First-principles data

We ran PET-OMat-S (machine-learned potential) on orthorhombic ZnMgCo₄Sc₂ (Amm2, orthorhombic) and found that its average volume per atom is 13.9 Å^3/atom.
When orthorhombic Hf₄CN (Cmmm, orthorhombic) is calculated with r²SCAN, the average volume per atom is 15.7 Å^3/atom.
We ran LDA on cubic Mn₃Cr (Pm-3m, cubic) and found that its average volume per atom is 10.3 Å^3/atom.
When orthorhombic Ir₂Ta (Cmmm, orthorhombic) is calculated with PET-OMat-S (machine-learned potential), the average volume per atom is 15.5 Å^3/atom.
When rhombohedral Ga₆InAs₆Sb (R3m, rhombohedral) (under an applied pressure of 2 GPa) is calculated with GFN1-xTB (tight binding), the average volume per atom is 24.1 Å^3/atom.
We ran PET-MAD-S 1.6 (machine-learned potential) on orthorhombic Cu₂W₃Ta (Cmmm, orthorhombic) (-1.5% [010] uniaxial strain) and found that its average volume per atom is 14.8 Å^3/atom.
We ran HSE on triclinic Ni₃As₂O₈ (P-1, triclinic) and found that its average volume per atom is 11.9 Å^3/atom. When Ni3As2O8 (Cmce) is measured, the volume is 10.51 Å³/atom (diffraction).
We ran r2SCAN+D4 on GaSCl (Amm2) and found that its average volume per atom is 25.9 Å^3/atom.
When orthorhombic ordered Si₀.₇₅Ge₀.₂₅C (Amm2, orthorhombic) (under an applied pressure of 6 GPa) is calculated with GGA-PBEsol, the average volume per atom is 10.9 Å^3/atom.
We ran GGA-PBEsol on tetragonal RuTiHf₂ (P4/mmm, tetragonal) (under biaxial strain of +1.5% in the (001) plane) and found that its average volume per atom is 18.1 Å^3/atom.
When Ta2Se3 (P21/m) (-1.5% biaxial strain in the (001) plane) is calculated with HSE, the average volume per atom is 19.6 Å^3/atom.
We ran GGA-PBEsol on monoclinic AlScHgSe₂Te₂ (C2, monoclinic) and found that its average volume per atom is 29.9 Å^3/atom.
When cubic PbCo₄Fe₈Ge₃ (P-43m, cubic) is calculated with HISS (remark: doubtful), the average volume per atom is 13.7 Å^3/atom.
When trigonal Sn₂NbS₆ (P-31m, trigonal) is calculated with rev-vdW-DF2, the average volume per atom is 22.4 Å^3/atom.
We ran GGA-PBEsol on Pb2HfTiO6 (P4/mmm) and found that its average volume per atom is 13.0 Å^3/atom.
We ran vdW-DF3-opt1 on tetragonal oxovanadium(V) phosphate (P4₂/mbc, tetragonal) and found that its average volume per atom is 12.4 Å^3/atom. In experiments on VPO5 (Pnma), the volume is 11.87 Å³/atom (diffraction).
When tetragonal Cu₃Au₅ (P4/mmm, tetragonal) is calculated with LDA, the average volume per atom is 14.4 Å^3/atom.
When chalcopyrite magnesium silicon nitride (I-42d, tetragonal) (under biaxial strain of -2.4% in the (001) plane) is calculated with PET-OMAD-S (machine-learned potential), the average volume per atom is 10.5 Å^3/atom.
We ran GGA-PBEsol on LiHg2TlTe4 (Fmm2) and found that its average volume per atom is 33.9 Å^3/atom.
We ran GGA-PBEsol on Ru2Ir9Co (P4/mmm) (at 4.5 GPa) and found that its average volume per atom is 13.5 Å^3/atom.
We ran r²SCAN on rhombohedral Sn₂Pb₂S₃Se (R-3m, rhombohedral) and found that its average volume per atom is 26.3 Å^3/atom.
When trigonal ordered HfS₁.₅Te₀.₅ (P3m1, trigonal) is calculated with LDA, the average volume per atom is 22.4 Å^3/atom.
We ran GGA-PBEsol on Pb2Cd4Se3Te3 (Cm) and found that its average volume per atom is 32.0 Å^3/atom.
When triclinic AlGaInSb₃ (P1, triclinic) (Cm atomic arrangement) is calculated with GGA-PBEsol, the average volume per atom is 26.6 Å^3/atom.